{"formula": "D019 Fe₃Ge", "sg": "P6₃/mmc, hexagonal", "xc": "AM05", "density of states within about 0.4 eV of the Fermi level [states/eV per atom]": 0.883, "spin polarisation near the Fermi level [%]": -27.15, "largest spin moment on one atom [μB]": 2.078, "measured": "ordered moment = 2 μB (hexagonal kagome, Mn3Sn type, for Fe)"}
{"formula": "Cl₆NaTl₂Y (101̄0)", "sg": "R3̄, rhombohedral", "case": "t_film = 8.7 Å", "xc": "rVV10", "electron affinity [eV]": 2.96}
{"formula": "orthorhombic magnesium germanium nitride", "xc": "HSE06 hybrid DFT", "lattice constant a [Å]": 5.488, "lattice constant b [Å]": 6.592, "lattice constant c [Å]": 5.160, "density [g/cm³]": 4.446, "mean distance to the nearest neighbour [Å]": 1.906, "mean distance from Ge to its 4 nearest neighbours [Å]": 1.858, "measured": "a = 5.494, b = 6.611, c = 5.166 Å (wurtzite-derived orthorhombic, powder, on the paper's own axes), density = 4.41 g/cm³ (X-ray density, X-ray powder diffraction)"}
{"formula": "Sr2CaZn3Sn4", "sg": "C222", "case": "La substituting for Sr, 1 in 6", "xc": "DFT (PBEsol)", "substitution energy [eV]": -0.22}
{"formula": "PtY₃ (001)", "sg": "Pnma, orthorhombic", "case": "t_film = 16.1 Å", "xc": "vdW-DF2", "computed band gap [eV]": 0.00}
{"formula": "HfN₆Nb₂Ta₃", "sg": "P3m1, trigonal", "case": "Nᵢ× center, 48-atom simulation cell", "xc": "DFT (PBEsol)", "density of states within about 0.4 eV of the Fermi level [states/eV per atom]": 0.228}
{"formula": "In4Se3S", "case": "neutral In vacancy (site 3 of 8) in a sheet, 32-atom cell", "xc": "r²SCAN+rVV10", "remark": "doubtful: the cells may differ in a second way, such as a distortion that only some of them made, so their differences needn't come from the stated change", "net spin moment of the cell [μB]": 0.333, "largest spin moment on one atom [μB]": 0.029}
{"formula": "Ti3Ag2", "sg": "I4/mmm", "case": "Pb substituting for Ag, 1 in 18", "xc": "r²SCAN-L", "density of states within about 0.4 eV of the Fermi level [states/eV per atom]": 1.086}
{"formula": "BrC₉Si₁₀", "sg": "P3m1, trigonal", "case": "dopant pair: middle", "xc": "SCAN", "remark": "doubtful: it includes the strain energy of another functional's geometry", "interaction energy of the pair (negative for attraction) [eV]": -0.848}
{"formula": "AlAu₂Mn", "sg": "P6₃/mmc, hexagonal", "case": "Au_Al× center, 32-atom simulation cell", "xc": "PBEsol+DMFT", "largest lasting moment of a d shell in the paramagnet [μB]": 3.927, "largest instantaneous moment of a d shell [μB]": 4.003}
{"formula": "ordered HgS₀.₄Se₀.₄Te₀.₂ (100)", "sg": "I4̄m2, tetragonal", "case": "t_film = 6.5 Å", "xc": "DFT (PBEsol)", "surface energy [J/m²]": 0.23}
{"formula": "CoMn₆Pt", "sg": "P4/mmm, tetragonal", "case": "Ni_Co center, on 1 of 4 sublattice sites", "xc": "PET-OMat-S (machine-learned potential)", "substitution energy [eV]": 0.15}